Simulation summary

## Ca4SbBr5 (space group C2/m, No. 12)
r²SCAN+rVV10 results
energy of formation: -2.0 eV/atom

## V2B3N2F7 (space group P312, No. 149)
r²SCAN+U+rVV10 results
energy of formation: -2.5 eV/atom

## CaLiBr3Cl2 (space group Pnma, No. 62)
HSEsol results
energy of formation: -1.6 eV/atom

## LiAsP2S6 (space group R3, No. 146)
r2SCAN meta-GGA results
energy of formation: -0.5 eV/atom

## copper(II) oxide (CuO) (space group Pnma, No. 62)
r²SCAN+U results
energy of formation: -0.8 eV/atom
lab value: CuO (monoclinic, C2/c): formation enthalpy -156 kJ/mol

## Lu3Sc2Ge3 (space group P63/mcm)
r2SCAN meta-GGA results
energy of formation: -0.9 eV/atom

## CuGaTi2O6 (space group C2/m)
r2SCAN meta-GGA results
energy of formation: -2.5 eV/atom

## Ta3C2 (space group R-3m, No. 166)
r²SCAN+rVV10 results
energy of formation: -0.7 eV/atom

## TiCu3NaSe4 (space group Cm, No. 8)
HSE06 hybrid DFT results
energy of formation: -0.8 eV/atom

## HfGe (space group Cmcm, No. 63)
r2SCAN meta-GGA results
energy of formation: -0.7 eV/atom

## NiAs-type MgSe (space group P63/mmc)
r2SCAN meta-GGA results
energy of formation: -1.4 eV/atom
lab value: MgSe (Fm-3m): formation enthalpy -293 kJ/mol, or -1.52 eV/atom (powder, tabulated experimental enthalpy)

## Nb2BN (space group Cmcm, No. 63)
r2SCAN meta-GGA results
energy of formation: -1.1 eV/atom